When Ir2Al8Ge [C2/m] is calculated with r2SCAN, the atomic volume is 15.5 Å³ per atom.

We ran r2SCAN+U+rVV10 on NiFe2I6Br2 [P-3] and found that its atomic volume is 37.2 Å³ per atom.

We ran r2SCAN on tetragonal Ba₈In [I4/mmm] and found that its atomic volume is 59.0 Å³ per atom.

We ran r2SCAN on monoclinic Na₂Cu(CO₃)(PO₄) [P2₁/m] and found that its atomic volume is 12.1 Å³ per atom.

In experiments on ZnTa2O6 (Pbcn), the volume is 11.32 Å³/atom (diffraction). We ran r2SCAN on orthorhombic ZnTa₂O₆ [Imm2] and found that its atomic volume is 12.1 Å³ per atom.

We ran r2SCAN on rhombohedral BaCo₆Ga₁₂ [R3̄m] and found that its atomic volume is 15.5 Å³ per atom.

We ran r2SCAN on monoclinic Mg₂In₁₂Sn₅ [C2/m] and found that its atomic volume is 27.0 Å³ per atom.

When monoclinic K₃Mn(AsO₄)₂ [C2/m] is calculated with r2SCAN+U, the atomic volume is 14.6 Å³ per atom.

We ran r2SCAN on monoclinic NdSmO₂(O₂) [Cm] and found that its atomic volume is 14.2 Å³ per atom.

When monoclinic C₁₄H₁₅NOS [Pc] is calculated with r2SCAN+rVV10, the atomic volume is 9.4 Å³ per atom.

When orthorhombic W₃Fe [Cmmm] is calculated with r2SCAN, the atomic volume is 14.9 Å³ per atom.

When tetragonal Mg₃Au₂Bi [P4/mmm] is calculated with r2SCAN, the atomic volume is 20.6 Å³ per atom.

When C6H6N4Ni (Pbcn) is measured, the volume is 9.98 Å³/atom (293 K, diffraction). When orthorhombic C₆H₆N₄Ni [Pbcn] is calculated with r2SCAN+rVV10, the atomic volume is 9.6 Å³ per atom.

When orthorhombic NiWO(PO₄)₂ [Pnma] is calculated with r2SCAN+U, the atomic volume is 13.2 Å³ per atom.

We ran r2SCAN on tetragonal Ca₄Mg [I4/m] and found that its atomic volume is 38.7 Å³ per atom.

We ran r2SCAN on trigonal Ac₃Mg₂VO₉ [P3̄m1] and found that its atomic volume is 12.4 Å³ per atom.

When rhombohedral ZnMnSeS [R3m] is calculated with r2SCAN, the atomic volume is 22.2 Å³ per atom.

We ran r2SCAN+U on Rb2CrU3O12 [R-3m] and found that its atomic volume is 17.3 Å³ per atom.

When cubic BaInSn₄ [F4̄3m] is calculated with r2SCAN, the atomic volume is 30.5 Å³ per atom.

We ran r2SCAN on Hf3Ni7Si4 [C2/m] and found that its atomic volume is 13.0 Å³ per atom.

We ran r2SCAN+rVV10 on monoclinic NaTlBeF₄ [P2₁/m] and found that its atomic volume is 13.7 Å³ per atom.

We ran r2SCAN on ZrTiSbP [P-3m1] and found that its atomic volume is 19.7 Å³ per atom.

When tetragonal HfCuSi [P4/nmm] is calculated with r2SCAN, the atomic volume is 15.1 Å³ per atom.

When hexagonal Zr₄C₃Sb [P6₃/mmc] is calculated with r2SCAN, the atomic volume is 15.5 Å³ per atom.